Computed values

1. KCo2SbAs in No. 107, uniaxially strained by -2.25% along [001]: PET-OMat-S (machine-learned potential) volume 21.3 Å³/atom
2. TaSi3C4 in No. 156, uniaxially strained by -1.6% along [0001]: PET-MAD-S 1.6 (machine-learned potential) volume 11.2 Å³/atom
3. ScCdInO4 in Imma, -3% uniaxial strain along [100]: PBE volume 13.8 Å³/atom
4. KBiO2 in R-3m: PBEsol volume 17.6 Å³/atom [lab value: KBiO2 (C2/c): volume = 18.92 Å³/atom (diffraction)]
5. ordered YTa0.5Nb0.5O4 in No. 71: PBE volume 13.4 Å³/atom
6. marcasite-type FeSe2, uniaxially strained by +1.2% along [010]: LDA (remark: doubtful) volume 15.8 Å³/atom [lab value: unstrained FeSe2 (Pnnm): volume = 16.58 Å³/atom (diffraction)]
7. In3B5N8 in No. 5: PBE volume 11.2 Å³/atom
8. rock-salt CsCl in Fm-3m: PET-OMat-S+D3(BJ) (machine-learned potential) volume 42.5 Å³/atom [lab value: volume = 43.24 Å³/atom (diffraction)]
9. MoCoB in No. 62, +0.5% (010) biaxial strain: LAK volume 10.4 Å³/atom [lab value: unstrained MoCoB (Pnma): volume = 10.26 Å³/atom (diffraction)]
10. Ba2TiSnO6 in No. 38, uniaxially strained by +2% along [001]: r2SCAN volume 13.8 Å³/atom
11. WMo2CrN4 in P3m1, -1% biaxial strain in the (0001) plane: MACE-MPA-0 (machine-learned potential) volume 9.5 Å³/atom
12. SbBN2 in No. 164: LDA volume 13.3 Å³/atom
13. PdNi5Sn2 in Pmm2: rev-vdW-DF2 volume 13.8 Å³/atom
14. NbRu2Ag in No. 225: PET-MAD-S 1.6 (machine-learned potential) volume 15.1 Å³/atom
15. SiC3 in No. 187: PET-OMat-S+D3(BJ) (machine-learned potential) volume 11.7 Å³/atom
16. ordered In0.5Ga0.5P0.5Sb0.5 in No. 156, +0.5% (0001) biaxial strain: PBEsol volume 27.1 Å³/atom